Computed values

1. ordered PtS0.25Se0.75Te (space group P3m1), neutral Se self-interstitial (Se_i), 36-atom supercell, elemental reference states: PBE+D3(BJ) E_form 2.3 eV
2. GaAlO3 (space group R3c), Hg substitutional on Ga (Hg_Ga), 1/8 substitution: WC calculated width of the largest electronic gap close to EF 2.563 eV, calculated energy separation between the highest filled and lowest empty states 0.000 eV; vs measured: GaAlO3 (alloy, R-3c): band gap = 6.45 eV (film, XPS energy-loss onset)